| Crystal | Space group | Case | Functional | Remark | Result | experiment |
|---|---|---|---|---|---|---|
| Pb3Si3N8 | R3 | cell parameters taken from Hf3Si3N8 | mBJ | - | calculated minimum direct energy gap 1.180 eV | - |
| MgZnO2 | Pmn21 | +1% biaxial strain in the (001) plane | DFT (PBE) | - | directional harmonic mean hole mass ⟨1/m_h*⟩⁻¹ 0.852 mₑ; total energy per atom referenced to zero strain 1.426 meV atom⁻¹; mean in-plane normal stress in the tension-positive convention 1.729 GPa | - |
| ZrMoN2 | P-6m2 | - | vdW-DF-cx | - | calculated electronic band gap 0.00 eV | - |
| Ba2ZrHfO6 | P4/mmm | cell parameters taken from Ba2ZrTiO6 | vdW-DF-C09 | - | average electron effective mass 0.46 mₑ | - |
| TiVGe2 | Pmm2 | +2.25% shear strain between [001] and [010] | DFT (PBE) | - | DOS near E_F (about ±0.2 eV) 0.671 states/eV per atom; average Fermi velocity 3.892 10⁵ m/s; total energy per atom referenced to zero strain 2.337 meV atom⁻¹; tangential stress 2.169 GPa | - |
| TlInBi2 | P4/mmm | - | SevenNet-0 (machine-learned potential) | - | C44 3.07 GPa | - |
| CuZnH2 | P4/mmm | - | PET-OMAD-S (machine-learned potential) | - | volume 8.1 A^3/atom | - |
| Sc2GaAlO6 | R3 | - | SevenNet-0 (machine-learned potential) | - | B_0 197 GPa | - |
| SnSiO4 | Cmmm | - | mBJ | - | calculated electronic band gap 4.08 eV | - |
| In3Ga2AlN6 | Cm | under 8 GPa pressure | DFT (PBEsol) | - | calculated electronic band gap 0.72 eV | - |
| HfNb2CN2 | P3m1 | - | PET-OMat-S (machine-learned potential) | - | minimum optical phonon frequency ω_min at the Γ point (imaginary modes negative) 108.4 1/cm | - |
| ScIn4Al3N8 | Pm | cell parameters taken from ScGa4Al3N8 | DFT (LDA) | - | average electron effective mass 0.27 mₑ | - |
| RuRhCo2 | P3m1 | -1.5% biaxial strain in the (0001) plane | DFT (LDA) | - | DOS near E_F (about ±0.2 eV) 1.077 states/eV per atom; average Fermi velocity 3.679 10⁵ m/s; spin polarisation in the vicinity of the Fermi level 2.93 %; largest local spin magnetic moment μ_spin 1.458 Bohr magnetons; total energy per atom referenced to zero strain 11.01 meV atom⁻¹; mean in-plane normal stress in the tension-positive convention -10.50 GPa | - |
| SrBiO2I | Cmcm | -0.5% strain applied along the [100] axis | PET-OMAD-S (machine-learned potential) | without LO-TO splitting | highest-frequency Γ mode without LO–TO splitting 508 1/cm | - |
| TaNb3C4 | C2/m | - | DFT (PBE) | - | formation energy -0.64 eV per atom | - |
| PtNiSi2 | Pmn2_1 | under biaxial strain of -2% in the (001) plane | DFT (PBE) | - | cell parameter a 3.435 Å; length of lattice vector b 5.302 Å; lattice constant c 5.977 Å; mass per unit volume 9.456 g/cm^3; mean NN distance 2.358 Å; d_min(Pt–first shell) 2.350 Å | - |
| Ge3Si7 | Cm | - | DFT (PBE) | - | d_min(Ge–first shell) 2.423 Å; longest Ge bond length in the first coordination shell 2.459 Å | - |
| Sn3Se2Te | P-3m1 | under biaxial strain of -1.5% in the (0001) plane | DFT (PBE) | - | minimum optical phonon frequency ω_min at the Γ point (imaginary modes negative) -46.20 1/cm | - |
| K2FeS2O6 | C2/m | - | DFT (r2SCAN) | - | largest local spin magnetic moment μ_spin 3.670 Bohr magnetons | - |
| D022 MoAl3 | - | +1.6% strain applied along the [110] axis | DFT (PBE) | - | volume 15.3 A^3/atom | unstrained MoAl3 (Cm): volume 15.11 Å³/atom (diffraction) |
| As | Cmce | - | optB86b-vdW | - | DOS near E_F (about ±0.2 eV) 0.057 states/eV per atom | - |
| IrPt2NiSi4 | Pm | under 8 GPa pressure | DFT (PBE) | - | DOS near E_F (about ±0.2 eV) 0.248 states/eV per atom | - |
| Ag3AsSe3 | R3c | - | SCAN | - | volume 23.6 A^3/atom | volume 23.06 Å³/atom (diffraction) |
| WMoSSe3 | P3m1 | +1.6% strain applied along the [11-20] axis | MACE-MPA-0+D3(BJ) (machine-learned potential) | - | total energy per atom referenced to zero strain 3.033 meV atom⁻¹; longitudinal stress in uniaxial tension (+) or compression (−) 3.007 GPa | - |